DFT results

Sr2VN3 (strontium vanadium nitride) in #15 was studied in r²SCAN, where its volume equals 16 A^3/atom.

La4N2Se3 in #15 was studied in r2SCAN+rVV10, where its volume equals 25 A^3/atom.

LaMg2VN4 (lanthanum magnesium vanadium nitride) in #31 was studied in r²SCAN, where its volume equals 14 A^3/atom.

Within r²SCAN, Ag3NSeO3 in R3c is found to have a volume of 15 A^3/atom.

Ni2GaS3 (nickel gallium sulfide) in #9 was studied in r²SCAN, where its volume equals 18 A^3/atom.

Within r2SCAN+rVV10, LaAgSe2 in P21/c is found to have a volume of 25 A^3/atom.

Within r2SCAN+rVV10, CsGdTe4 (cesium gadolinium telluride) in #125 is found to have a volume of 37 A^3/atom.

Experiment gives NH4In(HPO3)2 (P63mc) a volume of 10.60 Å³/atom (293 K, diffraction). NH4In(HPO3)2 in P63mc was studied in r2SCAN+rVV10, where its volume equals 10 A^3/atom.

Within r2SCAN+rVV10, Sr3PBr3 in #214 is found to have a volume of 34 A^3/atom.

Within r²SCAN, La4Cu4O4SeS3 in P4mm is found to have a volume of 17 A^3/atom.

In experiments on Na3SbO4 (P2/c), the volume is 12.21 Å³/atom (diffraction). Na3SbO4 in #13 was studied in r²SCAN, where its volume equals 12 A^3/atom.

Within r²SCAN, Pd3Zn2Al intermetallic in #164 is found to have a volume of 14 A^3/atom.

Within r²SCAN, KNaSmNbO5 in #129 is found to have a volume of 15 A^3/atom.

When LuBi2O4Cl (P4/mmm) is measured, the volume is 16.18 Å³/atom (diffraction). LuBi2O4Cl in #123 was studied in r²SCAN, where its volume equals 16 A^3/atom.

Within r2SCAN+U, CsFeMo2O8 (cesium iron molybdenum oxide) in #147 is found to have a volume of 18 A^3/atom.

In experiments on TlMnZrF7 (P21/m), the volume is 15.17 Å³/atom (293 K, diffraction). Within r2SCAN+U, TlMnZrF7 in Cmcm is found to have a volume of 15 A^3/atom.

As measured, Ca3Al2Si3O12 (Ia-3d) has a volume of 9.77 Å³/atom (100 K, diffraction). Within r²SCAN, Ca3Al2Si3O12 in #230 is found to have a volume of 10 A^3/atom.

Measurements on LaMnO3 (Pnma) find a volume of 12.24 Å³/atom (diffraction). orthorhombic perovskite LaMnO3 was studied in r2SCAN+U, where its volume equals 12 A^3/atom.

Within r²SCAN, Cu2ZnSnSe2S2 in #42 is found to have a volume of 21 A^3/atom.

Within r2SCAN+U, Tb2NiMnO6 in P21/c is found to have a volume of 11 A^3/atom.

In experiments on WO3 (P21/c), the volume is 13.22 Å³/atom (diffraction). orthorhombic WO3 in #60 was studied in r²SCAN, where its volume equals 14 A^3/atom.

Ta3S5 (tantalum sulfide) in #1 was studied in r²SCAN, where its volume equals 18 A^3/atom.

Measurements on Ta2Se (P4/nmm) find a volume of 18.67 Å³/atom (diffraction). Within r2SCAN+rVV10, Ta2Se (tantalum selenide) in #129 is found to have a volume of 19 A^3/atom.

Within r2SCAN+rVV10, Ba2SiS4 in P21/m is found to have a volume of 27 A^3/atom.